Compound; Symmetry; System; Functional; Remark; Result; lab value
Pd4 Y3; R-3, #148; +3% strain applied along the [0001] axis; r²SCAN; -; "lattice parameter a 13.07 Å; unit-cell parameter c 5.905 Å; theoretical density 7.895 g/cm³; nearest-neighbor distance averaged over all atoms 2.852 Å; minimum first-shell distance around Y 2.841 Å; first-shell Y bond distance (max.) 3.467 Å"; -
jadeite (NaAlSi2O6); C2/c, #15; -0.75% biaxial strain parallel to (001); PBE; -; volume 10 A^3/atom; unstrained NaAlSi2O6 (C2/c): volume = 10.02 Å³/atom (2 K, diffraction)
W3MoSe8; Imm2; -1.5% biaxial strain in the (010) plane; PBE+D3(BJ); -; "hole effective mass m_h* harmonically averaged over directions 0.968 m_e; E_strain 6.774 meV per atom; ⟨σ_∥⟩ (tension positive) -3.653 GPa"; -
C2 Mo1 Ta1; P-3m1, #164; -; r²SCAN; -; ΔH_f -0.1 eV/atom; -
Hf1 O9 Sr3 Ti2; P-3m1, #164; -; mBJ; -; hole effective mass m_h* harmonically averaged over directions 1.374 m_e; -
Sr3BAsO3; P63/mmc; -; PBE; doubtful; hole effective mass m_h* harmonically averaged over directions 1.137 m_e; -
C1 N1 Nb1 V1; R3m, #160; -1.6% biaxial strain parallel to (0001); MACE-MPA-0 (machine-learned potential); -; "E_strain 6.445 meV per atom; ⟨σ_∥⟩ (tension positive) -6.472 GPa"; -
Mo1 S2 Te2 W1; -; sheet; LDA; doubtful; conduction band minimum below the vacuum level 4.9 eV; -
In2GaAlO6; Cm; -; LDA; -; ΔH_f -2.1 eV/atom; -
O6 Pb2 Sn1 Ti1; P4mm, #99; -; mBJ; -; hole effective mass m_h* harmonically averaged over directions 0.831 m_e; -
Mo1 S1 Se1; P-3m1, #164; -; PBE0@PBE; -; calculated band gap E_g 1.7 eV; Mo1 S1 Se1 (P3m1): optical gap = 1.68 eV (film, 1 layer, photoluminescence)
Nb1 V1 W2; P2/m, #10; -; PBE; -; B_0 237 GPa; -